Calculated properties

When the (111) facet of L12 Fe₃Ni (8.0 Å film) is calculated with optB86b-vdW, the calculated band gap is 0.00 eV.
When the (010) facet of LaNbO₄ (P2/c) (17.0 Å film) is calculated with HSE06 hybrid DFT, the calculated band gap is 5.01 eV. Experimentally, bulk LaNbO4 (monoclinic fergusonite, C2/c) has a band gap of 4.35 eV (powder, UV-vis diffuse reflectance).
When the (110) surface of Pt2Pd (I4/mmm) (9.8 Å film) is calculated with r2SCAN meta-GGA, the calculated band gap is 0.00 eV.
We ran r2SCAN meta-GGA on the (100) facet of HgSe (Pmmn) (4.3 Å film) and found that its calculated band gap is 1.58 eV. In experiments on bulk HgSe (F-43m), the band gap is 0.0 eV (zero-gap material).
We ran HSE06 hybrid DFT on a (001)-cut slab of Ga₂LaPt (about 9 Å thick (on the ordered crystal's own axes), with Al for the outermost Ga) and found that its calculated band gap is 0.00 eV.
When the (110) facet of Ir₄NiY₅ (P4/mmm) (9.4 Å film) is calculated with HISS, the calculated band gap is 0.00 eV.
We ran DFT-LDA on Ba₂InO₄ (I4/mmm) and found that its calculated band gap is 0.00 eV.
We ran r2SCAN-L on the (0001) facet of Ge₄Ni₂Pt (R-3m) (16.9 Å film) and found that its calculated band gap is 0.00 eV.
When an ultrathin sheet of STeW (R3m) (2 layers) is calculated with r2SCAN+D3(BJ), the calculated band gap is 0.55 eV.
When a (110) film of Mg3Ir2Ag (about 11 Å thick (on the ordered crystal's own axes)) is calculated with HSE06 hybrid DFT, the calculated band gap is 0.00 eV.
We ran HSE06 hybrid DFT on a (110)-cut slab of CdS₂Zn (about 10 Å thick ({21-30} on the underlying hexagonal axes)) and found that its calculated band gap is 2.80 eV.
When an ultrathin sheet of HfScTe₄ (P2/m) (1 layer) is calculated with HSE12, the calculated band gap is 0.00 eV.
When Ag₂LaY (Fm-3m) is calculated with r2SCAN+SOC, the calculated band gap is 0.00 eV.
We ran r2SCAN meta-GGA on Ag₄Nb₃O₁₂Ta (Im-3m) and found that its calculated band gap is 1.95 eV.
We ran PBEsol+DMFT on the (100) facet of MnSe₄SiTl₂ (I-42m) (4.0 Å film) (remark: not the ground state) and found that its calculated band gap is 0.96 eV.
We ran HSE06 hybrid DFT on CuHfPt₂ (I4/mmm) and found that its calculated band gap is 0.00 eV.
When InO₃Sb (R3m) is calculated with HSE12s, the calculated band gap is 4.55 eV.
When Te₂V₃ (I4/mmm) is calculated with PBEsol+DMFT, the calculated band gap is 0.00 eV.
When Fe₂KSe₃ (Cmcm) is calculated with HSE06 hybrid DFT, the calculated band gap is 0.00 eV.
We ran WC on a (10-11)-cut slab of As₂LaMg₂ (about 10 Å thick (on the ordered crystal's own axes)) and found that its calculated band gap is 0.00 eV.
When the (001) facet of Ca₂MgS₃ (Immm) (11.6 Å film) is calculated with HISS, the calculated band gap is 3.69 eV.
We ran HSE06 hybrid DFT on As₅B₄Ga₂In₂P₃ (P1) and found that its calculated band gap is 0.86 eV.
We ran DFT-LDA on the (11-20) facet of AlHRbSb (R3m) (4.4 Å film) and found that its calculated band gap is 1.67 eV.
We ran HISS on a (010)-cut slab of CdMgTe₃Zn (about 9 Å thick (on the ordered crystal's own axes), with Se for the outermost Te) and found that its calculated band gap is 2.84 eV.
When the (100) facet of CoFe₂Ni₃ (Cmmm) (3.5 Å film) is calculated with HSE06 hybrid DFT, the calculated band gap is 0.00 eV.
We ran AM05 on CrPd₅Ru₃ (Imm2) and found that its calculated band gap is 0.00 eV.
We ran HISS on Cd₃Mg₂Se₃Te₂ (R3m) and found that its calculated band gap is 1.55 eV.
We ran SOGGA on the (010) facet of AlCdCuTe₃ (Cm) (8.7 Å film) and found that its calculated band gap is 1.30 eV.
When the (100) facet of BrK₃O (P4/mbm) (18.2 Å film) is calculated with HSE06 hybrid DFT, the calculated band gap is 1.51 eV.
We ran HSE06 hybrid DFT on HfN₂SeTi (C2/m) (remark: doubtful) and found that its calculated band gap is 0.37 eV.
We ran HISS on the (010) facet of AgIn₂Ni (Imm2) (6.5 Å film) and found that its calculated band gap is 0.00 eV.
When As₂Be₂GeP₂Si (P1) is calculated with HSE06 hybrid DFT, the calculated band gap is 1.38 eV.